DFT results

* Sr2CuTeO6 [I4/m]: r²SCAN+U maximum local moment m_max 0.73 Bohr magnetons, magnetisation μ0M 0.00 T, ferromagnetic stabilization energy relative to the lowest competing magnetic order -3 meV per magnetic atom; vs experiment: ordered moment 0.69 μB (tetragonal double perovskite, powder, for Cu, 1.5 K, neutron diffraction)